{"formula": "ZnSrF4", "sg": "P4/mmm", "xc": "DFT-LDA", "electron effective mass m* [m_0]": 0.47}
{"formula": "alpha-zirconium", "sg": "P6_3/mmc", "xc": "GGA-PBE", "mean atomic volume [Å3/atom]": 23.4, "expt.": "volume = 23.28 Å³/atom (diffraction)"}